{"formula": "SnSi3C2Ge2", "sg": "No. 156", "xc": "rVV10", "computed E_gap [eV]": 0.0}
{"formula": "Hg4SSe3", "sg": "No. 8", "xc": "Stillinger-Weber (force field)", "GH [GPa]": 20.00, "modulus of elasticity (Hill average) [GPa]": 53.56}
{"formula": "CoPtCu", "sg": "No. 107", "xc": "PBEsol", "net spin moment [μB per atom]": 0.7}
{"formula": "FeCo2MnNi4", "sg": "No. 115", "xc": "PBE", "net spin moment [μB per atom]": 1.4}
{"formula": "Mg2TiO4", "sg": "P-3m1", "case": "on the lattice of Mg2SiO4", "xc": "MACE-MPA-0 (machine-learned potential)", "wavenumber of the lowest-lying optical phonon at the Brillouin zone centre (negative if imaginary) [cm-1]": 90.80}
{"formula": "ScCo4Al8", "sg": "No. 139", "case": "+1.6% (110) biaxial strain, out-of-plane dimension fixed", "xc": "LDA", "electronic DOS in a window of about ±0.4 eV centered on the Fermi energy [states/eV per atom]": 0.669}
{"formula": "TiSi3O8", "sg": "No. 122", "case": "I212121-ordered", "xc": "RPBE", "computed E_gap [eV]": 4.2}
{"formula": "SnRuSe4", "sg": "No. 65", "case": "same cell size and shape as PbRuSe4", "xc": "PBE", "electronic DOS in a window of about ±0.4 eV centered on the Fermi energy [states/eV per atom]": 0.954, "highest spin moment of any atom [μ_B]": 0.328}
{"formula": "Ca2TiRuO6", "sg": "No. 123", "case": "same cell size and shape as Sr2TiRuO6", "xc": "PBE", "computed E_gap [eV]": 0.0}
{"formula": "tin monotelluride", "sg": "No. 63", "xc": "r2SCAN", "remark": "doubtful: it includes the strain energy of another functional's geometry", "ΔHf [eV/atom]": -0.2, "experiment": "SnTe (Fm-3m): formation enthalpy = -60.6 kJ/mol (give or take 0.043, at 298 K, by mass spectrometry of the vapour)"}
{"formula": "Ga2AlAs3", "sg": "No. 156", "xc": "GFN1-xTB (tight binding)", "wavenumber of the lowest-lying optical phonon at the Brillouin zone centre (negative if imaginary) [cm-1]": 43.15}
{"formula": "In2GaAlS6", "sg": "No. 146", "case": "R3 atomic arrangement with 100% mixed pairs", "xc": "PBEsol", "volume per atom [Å³ per atom]": 20}